Calculated properties

compound	symmetry	functional	calculated min. direct gap [eV]	measured
GeMgO3 perovskite	Pnma	DFT-HSE06	4.94	GeMgO3 (Pbca): optical gap = 5.68 eV (polycrystal, 295 K, diffuse reflectance)
F8GeIr	C2/c	r2SCAN+rVV10	0.98	-
CaSi2P2O2	Fdd2	DFT-HSE06	3.03	-
Au3O6Y	R-3	DFT-r2SCAN	1.74	-